[r2SCAN+U] CuNi3MnO5 (space group Cm): density = 6.44 g/cm³, energy above competing phases = 75 meV/atom
[r2SCAN] A15 Nb3Ga (space group Pm-3n): energy of formation = -0.24 eV per atom
[PBEsol+U+V] FeVF6 (space group #14), element: V: mean U by linear response = 6.46 eV, mean V to the ligands by linear response = 1.77 eV, d share of the valence-band top by PBEsol+U+V = 61 %
[HSE06] NaMnSe2 (space group #156): computed band gap = 0.00 eV
[r2SCAN+rVV10] arsenic(III) sulfide (space group #161): energy of formation = -0.15 eV per atom [experiment: As2S3 (P21/c): formation enthalpy -91.61 kJ/mol, or -0.1899 eV/atom (298 K, fluorine bomb calorimetry)]
[r2SCAN+rVV10] SnOsS (space group #14): bulk modulus = 138 GPa
[PBE] LaMnC (space group #131): net moment = 0.00 μB per atom
[r2SCAN] NaCuMn3Se4 (space group #8): energy of formation = -0.87 eV per atom